Simulation summary

compound; space group; case; functional; remark; result; lab value
clinopyroxene CaZnGe2O6; C2/c; (001) surface, 7.9 Å film; EV93; -; conduction band minimum below the vacuum level 2.98 eV; -
tetragonal HfTa4C4 (hafnium tantalum carbide); I4/m, No. 87; -; SG4; -; ΔEf -0.74 eV/atom; -
trigonal ordered KPbAs0.5Sb0.5; P3m1, No. 156; Se substituting for Sb (Se(Sb)), 1-in-4 replacement; TASK; -; "calculated widest gap in the density of states around EF 0.915 eV; calculated gap between the highest occupied and lowest unoccupied levels 0.000 eV"; -
monoclinic LuBiO4 (lutetium bismuth oxide); C2/c, No. 15; -; DFT-r2SCAN; -; hole effective mass mh* harmonically averaged over directions 2.968 mₑ; -
MoPt4; I4/mmm; (110) surface, 5.8 Å film; PET-OMAD-S (machine-learned potential); -; surface energy 2.46 J/m^2; -
BaHfAs2; C2/m; -; DFT-HSE06; -; DOS near EF (about ±0.4 eV) 0.104 states/eV per atom; -
trigonal PdPt2NiGe2 (palladium platinum nickel germanide); P3m1, No. 156; -; MACE-MPA-0 (machine-learned potential); -; atomic volume 15.3 Å3/atom; -
orthorhombic Ca2CuO3 (calcium copper oxide); Immm, No. 71; (100) face, 9.7-Å-thick slab; HSEsol; doubtful: it includes the strain energy of another functional's geometry; surface energy 1.54 J/m^2; -
monoclinic Nb8V2Mo intermetallic; C2/m, No. 12; -; DFT-PBEsol; without LO-TO splitting; highest phonon wavenumber at q = 0 (without LO–TO splitting) 226 1/cm; -
monoclinic CaCuF5 (calcium copper fluoride); C2/c, No. 15; -; WC; "not the ground state; doubtful: the moment doesn't fit the electron count, so bands are partly filled on this k-mesh"; maximum local spin moment 0.686 μ_B; -
triclinic Cu2GeHgS2Se2; P1, No. 1; -; DFT-PBEsol; -; atomic volume 21.2 Å3/atom; -
NiPtSi4; P4/mmm; -; r2SCAN+rVV10; -; DOS near EF (about ±0.4 eV) 0.267 states/eV per atom; -
monoclinic O3PdTe; P21/m, No. 11; 2D form, 1-layer slab; rVV10; -; ΔEf -0.71 eV/atom; -
tetragonal Ti4AgAl5 intermetallic; P4/mmm, No. 123; -; DFT-r2SCAN; -; DOS near EF (about ±0.2 eV) 0.650 states/eV per atom; -
monoclinic BaSi2 (barium silicide); C2/m, No. 12; -; DFT-PBEsol; -; "a-axis length 12.15 Å; unit-cell edge length b 4.174 Å; unit cell dimension c 7.170 Å"; -
orthorhombic ordered Ta0.5Nb0.5VNi6; Fmm2, No. 42; -; DFT-PBEsol; -; ΔEf -0.30 eV/atom; -
(110) monoclinic CdNaS3Sb surface; C2/c, No. 15; 8.5-Å-thick slab; PBEsol+D3(BJ); -; ionization energy 4.94 eV; -
trigonal STe5Zn6; P31m, No. 157; -; Stillinger-Weber (force field); -; "Voigt–Reuss–Hill shear modulus 25.11 GPa; E_Hill 66.88 GPa; maximum zone-centre vibrational frequency of the computational cell 413.2 1/cm; E_mix (ref. ZnTe and ZnS, both P63mc) 13.40 meV per atom; Poisson's ratio (Hill) 0.332; longitudinal sound speed in the polycrystalline material 4.262 km s⁻¹"; -
monoclinic Al4C3NTi8; P2/m, No. 10; neutral N self-interstitial (N(i)), vs. pure elements, 32 atoms/cell; DFT-HSE06; doubtful: it includes the strain energy of another functional's geometry; formation energy -1.13 eV; -
trigonal TaNbMo5P7 (tantalum niobium molybdenum phosphide); P3m1, No. 156; Cl substituting for P (Cl(P)) (site 2 of 7), 1-in-21 replacement; DFT-PBEsol; -; DOS near EF (about ±0.4 eV) 0.448 states/eV per atom; -
Ti2Pd intermetallic; -; (101)-cut slab, thickness ≈ 12 Å, Hf substituted for the outermost Ti; DFT-PBEsol; -; DOS near EF (about ±0.2 eV) 0.888 states/eV per atom; -
delafossite CuGaO2; R-3m; -; HISS; -; "calculated widest gap in the density of states around EF 3.360 eV; calculated gap between the highest occupied and lowest unoccupied levels 3.360 eV"; band gap = 2.55 eV (powder, optical absorption)
triclinic C2CrN4Ti5; P1, No. 1; -; DFT-r2SCAN; -; "DOS near EF (about ±0.4 eV) 0.330 states/eV per atom; near-EF spin polarization -4.11 %; maximum local spin moment 2.288 μ_B"; -
hexagonal LuIrAl intermetallic; P-62m, No. 189; (10-10) face, 6.0-Å-thick slab; r2SCAN+SOC; -; workfunction 3.56 eV; -
hexagonal Sc7P3 (scandium phosphide); P63mc, No. 186; W substituting for Sc (W(Sc)) (site 1 of 3), 1-in-28 replacement; r2SCAN+SOC; -; DOS near EF (about ±0.4 eV) 0.795 states/eV per atom; -
rhombohedral Al6Ge2Rh6Si; R-3, No. 148; -; r2SCAN+D3(BJ)-ATM; doubtful: it includes the strain energy of another functional's geometry; ΔEf -0.77 eV/atom; -
orthorhombic Co3Ni3Cu10 intermetallic; Cmmm, No. 65; -; DFT-r2SCAN; -; "density ρ 9.076 g cm⁻³; mean NN distance 2.494 Å; a-axis length 7.202 Å; unit-cell edge length b 10.05 Å; unit cell dimension c 4.997 Å; mean bond length at the Ni site for 12-fold coordination 2.516 Å"; -
orthorhombic Au2GeHgS4; Pmn21, No. 31; -; DFT-PBEsol; doubtful; hole effective mass mh* harmonically averaged over directions 1.029 mₑ; -
tetragonal FeF3 (iron fluoride); I41/amd, No. 141; Pb substituting for Fe (Pb(Fe)), 1-in-8 replacement; PBEsol+SOC; doubtful: the moment doesn't fit the electron count, so bands are partly filled on this k-mesh; "total spin magnetic moment of the cell 4.123 μ_B; maximum local spin moment 4.075 μ_B; maximum on-site orbital magnetic moment (absolute value) 0.018 μ_B"; -
cubic BaCaZnIn intermetallic; F-43m, No. 216; (110) face, 11.1-Å-thick slab; DFT-PBEsol; -; "mean NN distance 3.202 Å; extent of the slab's atomic coordinates along the surface normal 9.094 Å; separation of the closest pair of atoms 3.134 Å"; -
monoclinic CGe6; C2/m, No. 12; Sb substituting for Ge (Sb(Ge)) (site 5 of 6), 1-in-24 replacement; PET-OMAD-S (machine-learned potential); -; substitutional energy 0.78 eV; -
Mg4Zr5; I4/mmm; (100) surface, 4.7 Å film; DFT-PBEsol; -; DOS near EF (about ±0.2 eV) 1.373 states/eV per atom; -